r2SCAN meta-GGA predicts that Hf2Zr2N3 (space group R3m) has a calculated band gap of 0.00 eV.
DFT-LDA predicts that Cu3In2AlO6 (100) (space group C2/m) (thickness t = 7.1 Å) (remark: doubtful: the gap is so narrow that the bands may be crossed or inverted) has a calculated minimum vertical band gap of 0.153 eV.
DFT (PBE) predicts that BaSrSnTiO6 (space group Pmm2) has a static k value of 39.9.
PBE0@PBE gives a two-dimensional crystal of 2H-GaS (thickness 1 layer) a calculated band gap of 3.96 eV. When GaS (hexagonal layered, P63/mmc) is measured, the optical gap is 3.02 eV (few layers, film, 2 layers, UV-visible absorption spectroscopy).
DFT (PBE) predicts that RuAl2 (110) (space group I4/mmm) (thickness t = 8.9 Å) has an electron work function of 4.43 eV.
HSE06@PBE predicts that a film, in (10-10) orientation, of AlAs (≈14 Å thick, As → N substitution at the outermost As sites) has an EA of 3.44 eV.
DFT (PBE) predicts that a neutral Hf vacancy in HfTa2NbC3 (space group R3m) (28-atom cell) has an average DOS within approximately ±0.4 eV of the Fermi level of 0.388 states/eV per atom.
DFT-LDA gives a two-dimensional crystal of Janus SnSSe (space group P3m1) (2L) (remark: doubtful) an EA of 6.12 eV.
DFT (PBEsol) gives ZrSnC2 (space group P-4m2) a ΔH_mix relative to ZrC (F-43m) and SnC (F-43m) of 107.2 meV per atom.
EAM (force field) predicts that the v_Ag[0] defect (site 1 of 2) in Ag (space group C2/m) (vs. pure elements, 27 atoms/cell) has an E_form of 0.97 eV.
SCAN predicts that the v_C[0] defect (site 1 of 2) in Zr2CN (space group P-3m1) (supercell size: 36 atoms) has an average DOS within approximately ±0.4 eV of the Fermi level of 0.261 states/eV per atom.
DFT (PBEsol) gives the (100) surface of CoNiSi4 (space group C2/m) (12.3 Å film) an electron work function of 4.92 eV.